B3LYP predicts that MnPd [Pm-3m] has an energy of formation of -0.70 eV per atom.
DFT-PBEsol predicts that sulvanite Cu3VS4 [P-43m, #215] has a calculated least direct gap of 1.41 eV.
HSEsol predicts that delafossite copper(I) gallium oxide [R-3m, #166] (remark: without LO-TO splitting) has a top optical phonon of 750 cm⁻¹. In experiments on CuGaO2 (R-3m), the highest zone-centre phonon is 729 cm⁻¹ (rhombohedral delafossite, Raman spectroscopy).
AM05 gives delafossite silver gallate [R-3m, #166] a lattice constant a of 2.992 Å and a lattice constant c of 18.540 Å. As measured, it has a = 2.989, c = 18.523 Å (3-layer polytype, powder XRD).
DFT-PBEsol gives CuSe3Br [Pmna, #53] a volume of 24.6 Å³ per atom. Experiment gives CuSe3Br (Pmna) a volume of 24.80 Å³/atom (diffraction).
vdW-DF3-opt2 gives chalcopyrite magnesium silicon diphosphide a volume of 20.9 Å³ per atom. Measurements on it find a volume of 20.65 Å³/atom (diffraction).
AFQMC, under hydrostatic pressure gives rock-salt KCl [Fm-3m] (on the r2SCAN+rVV10 structure) (remark: in a supercell of 8 atoms, carried to the infinite crystal by the RPA) a bulk modulus of 21 GPa. Experiment gives it a bulk modulus of 17.4 GPa (NaCl structure, 298 K, adiabatic).
optB86b-vdW predicts that Bi2Ga4O9 [Pbam] has a volume of 13.2 Å³ per atom. In experiments on Bi2Ga4O9 (Pbam), the volume is 12.96 Å³/atom (diffraction).